According to r²SCAN, LaSbO in P4/nmm, no. 129 has a formation energy of -2.5 eV/atom.
According to harmonic phonons (r2SCAN+U, with PBEsol+U's Born charges), Li₂VO₃ in C2/m, no. 12 has a lowest optical phonon at Γ (negative if imaginary) by r2SCAN+U of 170 cm⁻¹, a highest phonon at Γ without the LO shift by r2SCAN+U of 666 cm⁻¹, a lowest phonon among the waves that double the cell (negative if imaginary) by r2SCAN+U of 96 cm⁻¹, a most imaginary phonon (negative, or 0 if there is none) by r2SCAN+U of 0 cm⁻¹, a top of the phonon spectrum by r2SCAN+U of 789 cm⁻¹ and a mean phonon frequency by r2SCAN+U of 393 cm⁻¹.
According to HSE06, silica (SiO₂) in I4̄2d, no. 122 has a theoretical least direct gap of 7.83 eV. When SiO2 (P42/mnm) is measured, the optical gap is 8.75 eV (single crystal, 290 K, optical absorption threshold).
At the r2SCAN+rVV10 level, ZnSb₂ in I4₁22, no. 98 shows a net magnetic moment of 0.0 μB/atom.
At the r²SCAN level, Ca4I3Cl5 in R3 shows a net magnetic moment of 0.0 μB/atom.
According to TASK, phosphorus pentoxide (P₂O₅) in Fdd2, no. 43 has a theoretical excess of the least direct gap over the band gap in TASK of 0.00 eV.
At the r2SCAN+D4 level, Zr₃Te₂ in I4/mmm, no. 139 shows a formation energy of -0.8 eV/atom.
According to r²SCAN, HfTiZnB2 in Amm2 has a net magnetic moment of 0.0 μB/atom.
At the r²SCAN level, ThZn2 in P63/mmc shows a formation energy of -0.3 eV/atom.
According to PET-OMat, quasi-harmonic to first order, on a structure that the potential relaxed and DFT didn't, BaRhSi₃ in I4mm, no. 107 has a thermal expansion along c at 300 K by a learned potential of 1.1 10⁻⁶/K.
According to r²SCAN, YTeCl in P4/nmm, no. 129 has a formation energy of -2.0 eV/atom.
According to r2SCAN+rVV10, LuBeAlC₂ in P2/m, no. 10 has a theoretical band gap of 0.2 eV.
At the r²SCAN level, Ba(N₃)I in P4/nmm, no. 129 shows a strongest infrared line of 2212 cm⁻¹, a strength of the strongest infrared line of 2008 km/mol per formula unit, a strength per volume of all the infrared lines of 19.97 km/mol per Å³ and a share of the strongest infrared line in the strength of all of 83 %.
At the r²SCAN level, RuBe₂ in Fd3̄m, no. 227 shows a net magnetic moment of 0.2 μB/atom.
According to PET-MAD, harmonic (on a structure that the potential relaxed and DFT didn't), Li₂Cd₃SiAs₄ in P4̄2m, no. 111 has a lowest optical phonon at Γ (negative if imaginary) by a learned potential of 59 cm⁻¹, a highest phonon at Γ without the LO shift by a learned potential of 378 cm⁻¹, a lowest phonon among the waves that double the cell (negative if imaginary) by a learned potential of 36 cm⁻¹, a most imaginary phonon (negative, or 0 if there is none) by a learned potential of 0 cm⁻¹, a top of the phonon spectrum by a learned potential of 385 cm⁻¹ and a mean phonon frequency by a learned potential of 188 cm⁻¹.
According to r2SCAN+rVV10, K2Ag2SnTe4 in Fmm2 has a volume of 32 Å³/atom.
At the r2SCAN+rVV10 level, HfGeTe₃ in C2/m, no. 12 shows a density of 6.91 g/cm³, an energy above competing phases of 26 meV/atom and a cohesive energy of 4.24 eV/atom.
According to r2SCAN+rVV10, Ca₂Zn₂Br in P6₃/mmc, no. 194 has a highest plasma frequency of any direction of 4.57 eV and a difference between the highest and the lowest plasma frequency of 4.04 eV.
At the r²SCAN level, OsP in Pnma, no. 62 shows a largest atomic moment of 0.21 μB, a magnetisation of 0.00 T, a size of the spin polarisation at Fermi level of 0.0 % and a lead of parallel spins over the best other order of -11.6 meV per magnetic atom.
According to r²SCAN, CsRbSc₂O₄ in Pm, no. 6 has a formation energy of -2.8 eV/atom.
At the r2SCAN+rVV10 level, K₂SnSe₃ in Pnma, no. 62 shows a volume of 31 Å³/atom.
According to G0W0 with the Wannier-Mott model (from r2SCAN), Mg₂Ga₂O₅ in C2/m, no. 12 has an energy of the lowest direct exciton by G0W0 and the Bethe-Salpeter equation of 4.86 eV.
At the r²SCAN level, Ti₃IrBe₃Si₂ in P6̄2m, no. 189 shows a density of 6.00 g/cm³, a cohesive energy of 5.29 eV/atom and a states at Fermi level of 0.35 per eV per atom.
According to r²SCAN, Na₂Nb₂TeS₃ in P3m1, no. 156 has a net magnetic moment of 0.0 μB/atom.
At the r²SCAN level, BaTeO3 in Pnma shows a density of 5.37 g/cm³, an energy above competing phases of 58 meV/atom and a cohesive energy of 4.61 eV/atom.
At the r2SCAN+rVV10 level, TlBa₂BiS₄ in P2/c, no. 13 shows a formation energy of -1.5 eV/atom.
At the Boltzmann equation in PET-MAD, on a structure that the potential relaxed and DFT didn't level, NaAgMgTe₂ in P3m1, no. 156 (temperature: 300) shows a mean lattice thermal conductivity at 300 K by the Boltzmann equation in a learned potential of 1.11 W/(m K), a lattice thermal conductivity in its best direction at 300 K by the Boltzmann equation in a learned potential of 1.39 W/(m K), a lattice thermal conductivity in its worst direction at 300 K by the Boltzmann equation in a learned potential of 0.57 W/(m K), a ratio of the best direction's lattice thermal conductivity to the worst's at 300 K by the Boltzmann equation in a learned potential of 2.42, a mean lattice thermal conductivity with one isotope of each element at 300 K by the Boltzmann equation in a learned potential of 1.13 W/(m K) and a mean width of the phonons, as a share of their frequency, at 300 K by the Boltzmann equation in a learned potential of 5.5 %.
According to r²SCAN, SrCd₄O₅ in I4/m, no. 87 has a net magnetic moment of 0.0 μB/atom.
According to r²SCAN, Li2ZrTeO6 in R-3 has a volume of 11 Å³/atom. In the lab, Li2ZrTeO6 (R3) shows a volume of 10.70 Å³/atom (diffraction).
According to r²SCAN, BCl3 in P63/m has a theoretical least direct gap of 5.45 eV.
According to r²SCAN, potassium hexafluorotantalate (KTaF₆) in P4₂/mcm, no. 132 (remark: without LO-TO splitting) has a highest zone-center phonon frequency of 693 cm-1.
At the r²SCAN level, CaLa₂AlN in P4/mmm, no. 123 shows a formation energy of -0.8 eV/atom.